| crystal | symmetry | system | expt. | method | remark | result |
|---|---|---|---|---|---|---|
| InSn3Te4 | P4/mmm, tetragonal | neutral missing Te atom (next to 6 Sn), 32-atom host supercell | - | rev-vdW-DF2 | - | N(E) within ~0.4 eV of EF 0.295 states/eV per atom |
| TiCuAl2 | P1 | neutral Cu vacancy, 36-atom cell | - | rev-vdW-DF2 | - | N(E) within ~0.4 eV of EF 0.674 states/eV per atom |
| Ba6RhPd | C2/m, monoclinic | neutral missing Ba atom (site 1 of 2), 32-atom host supercell | - | TM | - | N(E) within ~0.4 eV of EF 0.856 states/eV per atom |
| Zr2TiPd5 | I4/mmm, tetragonal | - | - | HSE06 | - | N(E) within ~0.4 eV of EF 0.454 states/eV per atom |
| LaYS2 | R-3m, rhombohedral | neutral missing S atom, 28-atom host supercell | - | r2SCAN | - | N(E) within ~0.4 eV of EF 0.499 states/eV per atom |
| L10 MnAl | - | - | MnAl (τ, P4/mmm): ordered moment 1.94 μB (for Mn) | HISS | - | N(E) within ~0.4 eV of EF 0.321 states/eV per atom; spin polarization around the Fermi energy -46.16 %; largest on-site spin moment 3.794 μB |
| anti-NiAs-type NbN | - | F at the N position, 25% F-doped | - | TPSS | - | N(E) within ~0.4 eV of EF 0.562 states/eV per atom |
| In3Se4 | R-3m, rhombohedral | - | - | r2SCAN+D3(BJ) | doubtful | N(E) within ~0.4 eV of EF 0.192 states/eV per atom |
| Ba2HfNbO6 | I4/mmm | F substituting for O, 1 in 18 | - | HSE06 | doubtful: the cell isn't fully relaxed | N(E) within ~0.4 eV of EF 0.243 states/eV per atom |
| ScNi2Ga | Fm-3m, cubic | neutral missing Ni atom, 32-atom host supercell | - | HSE12 | - | N(E) within ~0.4 eV of EF 0.405 states/eV per atom |
| Au4InSn2 | Pbam, orthorhombic | Hg at the In position, sublattice concentration 1/4 | - | v2-sregTM | doubtful | N(E) within ~0.4 eV of EF 0.308 states/eV per atom |
| Ta4CoP | P4/mcc, tetragonal | - | - | HSE06 | - | N(E) within ~0.4 eV of EF 0.428 states/eV per atom |
| HfZnGa6 | P4/mmm, tetragonal | neutral missing Hf atom, 32-atom host supercell | - | r2SCAN | - | N(E) within ~0.4 eV of EF 0.374 states/eV per atom |
| Ti4TaRu3Cu2 | Cm | neutral Ti vacancy (site 1 of 4), 30-atom cell | - | PBEsol | - | N(E) within ~0.4 eV of EF 0.711 states/eV per atom |
| Sn7Ge2Si5 | Imm2, orthorhombic | In at the Sn position (site 6 of 7), sublattice concentration 1/14 | - | EV93 | - | N(E) within ~0.4 eV of EF 0.118 states/eV per atom |
| MgAu2Bi | P4/mmm, tetragonal | - | - | HSE06 | doubtful | N(E) within ~0.4 eV of EF 0.300 states/eV per atom |
| IrPt11Ag4 | P4/mmm, tetragonal | middle pair | - | r2SCAN | - | N(E) within ~0.4 eV of EF 0.812 states/eV per atom; pair interaction energy E_int (negative values indicate attraction) 0.072 eV |
| Ca5Al4 | C2/m, monoclinic | neutral missing Al atom (next to 2 Al), 36-atom host supercell | - | r2SCAN | - | N(E) within ~0.4 eV of EF 0.631 states/eV per atom |
| Zr8C5N3 | R-3m | S substituting for C (site 2 of 3), 1 in 10 | - | HSE06 | - | N(E) within ~0.4 eV of EF 0.215 states/eV per atom |
| BaNi4Ga6 | P-6m2, hexagonal | - | - | PBEsol | - | N(E) within ~0.4 eV of EF 0.429 states/eV per atom |
| Pt3Al | P4/mbm, tetragonal | Y at the Pt position (site 2 of 3), sublattice concentration 1/24 | - | HSE06 | - | N(E) within ~0.4 eV of EF 0.345 states/eV per atom |
| TiPt4Se5Te5 | P3m1 | - | - | r2SCAN+D3(BJ) | - | N(E) within ~0.4 eV of EF 0.367 states/eV per atom; spin polarization around the Fermi energy 9.76 %; largest on-site spin moment 0.158 μB |
| CsCl-type RhAl | - | Sb at the Al position, sublattice concentration 1/16 | - | PBEsol | - | N(E) within ~0.4 eV of EF 0.475 states/eV per atom |
| MoW5Al8 | Cmmm | - | - | r2SCAN | - | N(E) within ~0.4 eV of EF 0.630 states/eV per atom |
| Fe3CoSi4 | R3, rhombohedral | - | - | HSE06 | - | N(E) within ~0.4 eV of EF 0.198 states/eV per atom; spin polarization around the Fermi energy 29.04 %; largest on-site spin moment 1.796 μB |
| Ir3Rh5 | Pmm2, orthorhombic | neutral missing Rh atom (site 2 of 4), 32-atom host supercell | - | PBEsol | - | N(E) within ~0.4 eV of EF 1.179 states/eV per atom |
| Ti5Al2C3 MAX phase | - | - | - | HSE06 | - | N(E) within ~0.4 eV of EF 0.250 states/eV per atom |
| LaYAgCu | F-43m | - | - | mBEEF | - | N(E) within ~0.4 eV of EF 0.731 states/eV per atom |
| CaRhAl5 | P4/mmm | Na substituting for Ca, 1 in 4 | - | HSEsol | doubtful | N(E) within ~0.4 eV of EF 0.310 states/eV per atom |
| paramelaconite (Cu4O3) | - | - | ordered moment 0.46 μB (single crystal, for Cu, single-crystal neutron diffraction) | OFR2 | - | N(E) within ~0.4 eV of EF 0.349 states/eV per atom; spin polarization around the Fermi energy 10.15 %; largest on-site spin moment 0.408 μB |
| LaNiAl4Ge2 | R-3m, rhombohedral | neutral missing Ge atom, 32-atom host supercell | - | AM05 | - | N(E) within ~0.4 eV of EF 0.300 states/eV per atom |
| VSiSb | P4/nmm, tetragonal | Nb at the vanadium position, sublattice concentration 1/8 | - | optB86b-vdW | - | N(E) within ~0.4 eV of EF 0.305 states/eV per atom |